{"formula": "PbDyBi3Si3O13", "sg": "P63", "case": "pH: 7", "xc": "a Pourbaix diagram (r²SCAN, with tabulated energies of ions and oxides)", "ΔG_pbx (pH 7, 1.23 V) [eV/atom]": 0.03, "atomic fraction lost to dissolution or gas evolution at pH 7 and 1.23 V (excluding O and H) [%]": 22, "V(O-containing solid products)/V(parent) at pH 7, E = 1.23 V": 0.9}
{"formula": "BaAuO2", "sg": "P4/mmm", "case": "pH: 7", "xc": "a Pourbaix diagram (r²SCAN, with tabulated energies of ions and oxides)", "ΔG_pbx (pH 7, 1.23 V) [eV/atom]": 0.59, "atomic fraction lost to dissolution or gas evolution at pH 7 and 1.23 V (excluding O and H) [%]": 50, "V(O-containing solid products)/V(parent) at pH 7, E = 1.23 V": 0.0}
{"formula": "Ca3Sc4O8", "sg": "R-3m", "case": "pH: 7", "xc": "a Pourbaix diagram (r²SCAN, with tabulated energies of ions and oxides)", "ΔG_pbx (pH 7, 1.23 V) [eV/atom]": 0.78, "atomic fraction lost to dissolution or gas evolution at pH 7 and 1.23 V (excluding O and H) [%]": 43, "V(O-containing solid products)/V(parent) at pH 7, E = 1.23 V": 0.6}
{"formula": "Ca3YO4", "sg": "I4/mmm", "case": "pH: 7", "xc": "a Pourbaix diagram (r²SCAN, with tabulated energies of ions and oxides)", "ΔG_pbx (pH 7, 1.23 V) [eV/atom]": 1.07, "atomic fraction lost to dissolution or gas evolution at pH 7 and 1.23 V (excluding O and H) [%]": 100, "V(O-containing solid products)/V(parent) at pH 7, E = 1.23 V": 0.0}
{"formula": "Au5K3Pd", "sg": "P-3m1", "case": "pH: 7", "xc": "a Pourbaix diagram (r²SCAN, with tabulated energies of ions and oxides)", "ΔG_pbx (pH 7, 1.23 V) [eV/atom]": 1.13, "atomic fraction lost to dissolution or gas evolution at pH 7 and 1.23 V (excluding O and H) [%]": 33, "V(O-containing solid products)/V(parent) at pH 7, E = 1.23 V": 0.1}
{"formula": "Al4LiPd2", "sg": "R-3m", "case": "pH: 7", "xc": "a Pourbaix diagram (r²SCAN, with tabulated energies of ions and oxides)", "ΔG_pbx (pH 7, 1.23 V) [eV/atom]": 4.92, "atomic fraction lost to dissolution or gas evolution at pH 7 and 1.23 V (excluding O and H) [%]": 14, "V(O-containing solid products)/V(parent) at pH 7, E = 1.23 V": 2.2}
{"formula": "LaNaO6Pt2", "sg": "Pmn2_1", "case": "pH: 7", "xc": "a Pourbaix diagram (r²SCAN, with tabulated energies of ions and oxides)", "ΔG_pbx (pH 7, 1.23 V) [eV/atom]": 0.22, "atomic fraction lost to dissolution or gas evolution at pH 7 and 1.23 V (excluding O and H) [%]": 50, "V(O-containing solid products)/V(parent) at pH 7, E = 1.23 V": 0.5}
{"formula": "Mg2Si", "sg": "Fm-3m", "case": "pH: 7", "xc": "a Pourbaix diagram (r²SCAN, with tabulated energies of ions and oxides)", "ΔG_pbx (pH 7, 1.23 V) [eV/atom]": 7.26, "atomic fraction lost to dissolution or gas evolution at pH 7 and 1.23 V (excluding O and H) [%]": 100, "V(O-containing solid products)/V(parent) at pH 7, E = 1.23 V": 0.0}